DFT results

Compound & Space group & System & Method & Remark & Result & experimental value \\
\hline
Pd3CuZn5 & C2/m & - & r²SCAN, from the optical spectrum & - & intraband plasma energy ħω_p 6.54 eV & - \\
LiBeP & P63mc & start: r²SCAN, carriers: both & G0W0 from r²SCAN & - & one-shot GW effective mass of holes in the heaviest direction 0.81 m₀; assured G0W0 hole DOS effective mass 0.44 m₀; G0W0 Fermi surface complexity factor for holes 1.8; assured G₀W₀ valence-band complexity factor 1.8 & - \\
chalcopyrite BeSnP$_2$ & - & - & HSE & - & calculated E$_{gap}$ 1.62 eV & - \\
YCrWO$_6$ & P312 & - & r²SCAN & - & lowest optical phonon frequency ω$_{opt}$(Γ) 123 1/cm & - \\
TlCoAsO$_4$ & P2$_1$ & - & r²SCAN+U & - & mean atomic volume 16.2 Å^3/atom & - \\
GeSiAs & R-3m & - & r²SCAN+D4 & - & calculated E$_{gap}$ 0.13 eV & - \\
PdRe$_2$O$_8$ & C222$_1$ & - & derived from G0W0 from r²SCAN & - & calculated minimum direct G0W0 band gap without excitonic effects 3.17 eV & - \\
HfIrSn & F-43m & - & r²SCAN & - & shear modulus 50 GPa; E 137 GPa & - \\
CrVO$_2$(OH)$_2$ & C2/m & temperature: 300 & r²SCAN+rVV10 & without scattering by spins & highest principal lattice thermal conductivity (LTC) at 300 K from an r2SCAN phonon BTE calculation 67.41 W/m-K; isotropic average of the lattice thermal conductivity tensor at 300 K without isotopic disorder (phonon Boltzmann equation, r2SCAN meta-GGA) 53.06 W/m-K; r2SCAN phonon thermal conductivity in the a direction at 300 K from Boltzmann transport theory 27.04 W/m-K; phonon thermal conductivity along b at 300 K from r²SCAN Boltzmann transport calculations 67.41 W/m-K; κ$_L$ along c at 300 K (r2SCAN-BTE) 64.19 W/m-K & - \\
Nb$_5$SiBi$_2$ & I4/mcm & - & r²SCAN & - & magnetization M 0.00 μB/atom & - \\
GeTeO$_4$ & P2$_1$/m & - & HSE & - & calculated smallest direct gap 5.06 eV; calculated E$_g$^SOC 4.72 eV & - \\
Zn$_2$GeO$_4$ & I-42d & - & r²SCAN & - & incompressibility 123 GPa & Zn2GeO4 (R-3): bulk modulus = 117.8 GPa (powder, 295 K, synchrotron X-ray diffraction in a diamond anvil cell) \\
Li$_2$HfMoO$_6$ & R3 & - & r²SCAN+U & - & calculated E$_{gap}$ 2.98 eV & - \\
Hf2ZrN4 & Fd-3m & (100) surface & r²SCAN & - & E$_{surf}$ 1.33 J m-2 & - \\
La$_2$Pd$_4$Al$_5$ & Fmmm & - & r²SCAN & - & shear modulus 49 GPa; E 126 GPa & - \\
OsO$_2$ & P4$_2$/mnm & - & r²SCAN & - & ρ$_{calc}$ 11.49 g/cm^3; energy relative to competing phases -34 meV atom⁻¹; E$_{coh}$ 5.61 eV/atom; N(E$_F$) 0.31 per eV per atom & density = 11.4 g/cm³ (rutile), cohesive energy = 5.47 eV per atom (heats of formation) \\